SevenNet-0 (machine-learned potential) gives UFeGa5 (space group No. 123) (+2% uniaxial strain parallel to [110]) a volume per atom of 17.5 Å³/atom. r2SCAN gives Ta6FeSb2 (space group P-62m) a volume per atom of 17.9 Å³/atom. SevenNet-0 (machine-learned potential) predicts that CrIr3Ru2 (space group Amm2) (-1% uniaxial strain along [010]) has a volume per atom of 13.8 Å³/atom. PBEsol predicts that Hf2RuPdP2 (space group No. 115) has a volume per atom of 17.3 Å³/atom. HSE06 predicts that Pt2NiAgGa4 (space group Pm) has a volume per atom of 15.5 Å³/atom. r2SCAN+D3(BJ) gives F (space group No. 69) a volume per atom of 13.4 Å³/atom. PBEsol gives V3Cr2C2N3 (space group No. 160) a volume per atom of 8.5 Å³/atom. HSE06 gives HgAsN (space group No. 156) (remark: doubtful: it relaxed to a cell whose proportions differ from the given one's by over 8%) a volume per atom of 19.2 Å³/atom. PET-OMat-S (machine-learned potential) gives Bi2O2S (space group No. 58) (biaxially strained by +1% in the (100) plane) a volume per atom of 18.6 Å³/atom. LDA gives LiAlS2 (space group No. 122) a volume per atom of 19.0 Å³/atom. r2SCAN predicts that PdAu2 (space group No. 65) has a volume per atom of 16.7 Å³/atom. N12 gives Ga3NBi2 (space group P4/mmm) a volume per atom of 19.9 Å³/atom. PET-OMat-S (machine-learned potential) gives CsTaBr6 (space group No. 12) a volume per atom of 43.2 Å³/atom. r2SCAN gives VSiCSn (space group Pmm2) a volume per atom of 18.1 Å³/atom. vdW-DF2 predicts that ZnCdHg4S2Se4 (space group No. 8) (biaxially strained by +3% in the (100) plane) has a volume per atom of 31.6 Å³/atom. CHGNet 0.3.0 (machine-learned potential) predicts that HfTe (space group No. 109) (remark: doubtful: it relaxed to a cell whose proportions differ from the given one's by over 8%) has a volume per atom of 24.2 Å³/atom. PET-OMat-S (machine-learned potential) gives Y3PbB (space group No. 221) a volume per atom of 25.7 Å³/atom. LDA gives tetragonal SrTiO3 (space group I4/mcm) (-2% biaxial strain in the (001) plane) a volume per atom of 11.2 Å³/atom. As measured, unstrained SrTiO3 (I4/mcm) has a volume of 11.84 Å³/atom (diffraction). PBEsol gives AlGaN2 (space group P3m1) (+1.2% uniaxial strain along [0001]) a volume per atom of 11.0 Å³/atom. PET-MAD-S 1.6 (machine-learned potential) gives MgLi2SiS4 (space group No. 121) a volume per atom of 20.0 Å³/atom. PBEsol predicts that Nb2Ni2Zn3 (space group C2/m) (-2% uniaxial strain along [010]) has a volume per atom of 13.7 Å³/atom. PBEsol gives HgGe2SnSe4 (space group No. 65) a volume per atom of 23.1 Å³/atom. r2SCAN predicts that B20 MnGe (remark: doubtful) has a volume per atom of 13.8 Å³/atom. HISS gives YInHf2O7 (space group No. 74) a volume per atom of 12.6 Å³/atom.